Computed values

PBEsol run on the asymmetric 51° grain boundary (7 -1 2)/(5 -3 -2) in FeB-type TiSi (remark: not checked against measurements; a lower structure may exist) finished: specific grain boundary energy = 1.55 J m-2
r2SCAN + Landauer transport run on junction of two fcc Rh(111) electrodes with 3.6 F atoms per nm² between them, aligned leads with parallel close-packed rows, layers given bottom to top (remark: this method missed its lab check on sharp joins of pure metals; an idealized interface; it has moments that may be an artifact) finished: RA_↑ = 0.332 fΩ m², spin-down specific resistance = 0.345 fΩ m²
LDA run on P42/nmc-phase HfO₂ whose cation sites are 12.5% B and whose O sites are 3.12% vacant, the vacancies compensating the dopant, zero stress, one Hf₂₈B₄O₆₂ special quasirandom structure (SQS) (remark: the same calculation in r2SCAN+rVV10 missed its lab check; the tetragonal cell is distorted, and is tetragonal only on average; the cell is held, and may deform if free; linear only in small fields) finished: εr^S (static, mean) = 27.4, smallest principal component of the clamped static dielectric tensor = 18.2, second-largest principal static permittivity at constant strain = 30.6, largest principal static dielectric constant at fixed strain = 33.5
PBEsol on HSE06 geometries run on wurtzite aluminium nitride (P6₃mc), vacancy–O defect pair (VAl–ON), charge -1, spin 1/2, about C1 symmetry, nucleus: Al with 4 N at 1.87 to 1.90 Å, 1.87 Å from the atom with the most spin (remark: the isotropic part lacks core polarization) finished: isotropic hyperfine parameter a for ²⁷Al = -21.0 MHz, b(²⁷Al) = (A∥ − A_iso)/2 = 0.70 MHz
r2SCAN run on amorphous Ga-Zn oxide (Ga:Zn = 1:2), Zn atom (bonded to 4 O; 3.11 Å from the defect) at an O vacancy holding one H (charge +1; as H on metal; the missing O was bonded to 2 Ga and 1 Zn; nearest metals Ga at 1.7 Å, Zn at 2.9 Å, Ga at 3.0 Å, Zn at 3.4 Å and Zn at 3.4 Å) (remark: not checked against measurements; a learned potential made the glass; without the cell's charged background, about 0.2 eV higher per unit of positive charge; with the core hole its sign may differ) finished: Zn 1s BE shift (initial state only) vs. mean Zn BE of the defect-free film = 0.17 eV, ΔEB(Zn 1s, initial state) with respect to the same site in the defect-free cell = -0.12 eV
r2SCAN+rVV10//rev-vdW-DF2 run on elementary step SiF(CH₃)₂* + * → Si(CH₃)₂* + F* on W(110) (remark: the same calculation in rev-vdW-DF2 missed its lab check) finished: Ea from the adsorbed reactant = 0.48 eV
transition-state theory on HSE06-D3(BJ)//r2SCAN+rVV10 run on amorphous SiO2 with 4.1 OH per nm², HfI4 adsorbed on a full inhibitor layer of trimethoxy(propyl)silane (bound by Si(nPr)(OMe)3 + H* → SiC5H13O2* + CH4O; 2.8 per nm²), less one molecule per cell,, 1.45 nm² cell (remark: not checked against measurements; one patch of a glass that a learned potential made; the slab has a lower form; with estimated vibrations) finished: Arrhenius activation energy Ea,des for desorption of the intact molecule, T = 250 °C = 1.59 eV, lg(k_des/s⁻¹), molecular desorption, T = 150 °C = -0.9, lg(k_des/s⁻¹), molecular desorption, T = 250 °C = 2.7, lg(k_des/s⁻¹), molecular desorption, T = 350 °C = 5.2
LAK on r2SCAN geometries run on a-In-Ga-O (cation ratio In:Ga = 1:5), In atom (neighbours O at 2.08, 2.09, 2.10, 2.22 and 2.38 Å; nearest metal Ga at 2.92 Å; 2.24 Å from the defect) at an O vacancy (charge +1; the missing O was bonded to 2 In and 2 Ga; nearest metals Ga at 2.1 Å, In at 2.2 Å, In at 2.2 Å, Ga at 2.6 Å and Ga at 3.1 Å) (remark: a learned potential made the glass; this form is never the stable one in HSE06) finished: atomic s spin population ρs in the PAW sphere = 0.042 electrons, p-projected spin density integrated over the atomic PAW sphere = 0.039 electrons, d contribution to the atomic spin moment inside the PAW sphere = 0.011 electrons
rev-vdW-DF2 run on CH₃CH₂CH₂C on the Si-terminated C49-TiSi₂(021) surface (a < c < b) finished: nearest surface Si distance from adsorbate C = 1.85 Å, nearest surface Ti distance from adsorbate C = 2.41 Å, longest C-C bond length in the adsorbate = 1.56 Å
transition-state theory on optB88-vdW//r2SCAN+rVV10 run on amorphous Si3N4 with 4.3 NH2 and 4.3 NH per nm², reaction Mo(CO)6 → Mo(CO)5* + CO at a full inhibitor layer of acetylacetone (enol) (bound by Hacac + NH2* → C5H7O2* + NH3; 3.4 per nm²), less one molecule per cell,, 1.16 nm² cell, gas at 10 Pa (remark: not checked against measurements; from a constrained structure, not a true saddle; its edge-sharing tetrahedra may be unusually reactive; one patch of a glass that a learned potential made; the slab has a lower form; with estimated vibrations) finished: log10 of the rate constant from the adsorbed state in s⁻¹ at 250 °C = -6.7
HSE06 ΔSCF on r2SCAN geometries run on a-In–Ga–Zn–O with cation ratio In:Ga:Zn = 2:1:1, In atom (with a share of the trapped electrons; neighbours O at 2.23, 2.23, 2.23 and 2.25 Å; nearest metal Zn at 2.68 Å; 2.15 Å from the defect) at an O vacancy holding one H (charge -1; as H on metal; the missing O was bonded to 2 In and 2 Zn; nearest metals Zn at 1.5 Å, In at 2.1 Å, In at 2.2 Å, Zn at 2.4 Å and In at 3.4 Å) (remark: not checked against measurements; a learned potential made the glass; it may ionize in a larger cell; metals trap two of the electrons, and in HSE06 such forms are almost never as stable as charge +1; without the cell's charged background, about 0.2 eV higher per unit of positive charge) finished: In 3d core-level binding energy shift relative to the In average in the defect-free film = -0.59 eV
RPBE run on B2 PdLu finished: unit-cell parameter a = 3.484 Å [measured: a = 3.422 Å (diffraction)]
PBEsol ΔSCF on r2SCAN+rVV10 geometries run on Ru(0001) with one hcp-bound O atom per four top-layer Ru atoms (2×2 periodicity), Cl atom (in Cl2Si; bonded to Si) of reacted SiCl4 (split into Cl2Si (on O and Ru) and 2 × Cl (on Ru)), 0.99 nm⁻² coverage (remark: its lab check passed, but had no case like this; other products may be lower) finished: binding energy of the Cl 2p3/2 photoemission line (zero at the Fermi level, calibrated using one measured line) = 198.96 eV
rev-vdW-DF2 run on the reaction Ti(cyclo[CCHCHCHCHCH])* → Ti* + cyclo[CCHCHCHCHCH]* on Al-terminated Al3Ti(110) (remark: this method puts whole depositions too far uphill) finished: ΔEr (each adsorbed species calculated separately) = 1.56 eV
CCSD(T)//ωB97X-D3(BJ) run on electron-impact cracking of ZrCl₄ gas to ZrCl₃⁺ + Cl + 2e⁻ (remark: not checked against measurements) finished: thermodynamic threshold (T = 0 K) = 12.77 eV
HSE06 on r2SCAN geometries run on a-In-Zn-O (cation ratio In:Zn = 1:1), In atom (bonded to 5 O; to 6 O without the defect; 3.19 Å from the defect) at an O vacancy holding two H (charge +2; as one H on metal and a hydroxyl; the missing O was bonded to 4 In; nearest metals In at 2.0 Å, In at 2.1 Å, In at 2.4 Å, In at 2.6 Å and In at 3.5 Å) (remark: such values missed their lab check, which had only other elements; a learned potential made the glass; the sign means little, as η is near 1) finished: indium-115 quadrupolar coupling C_Q = -155 MHz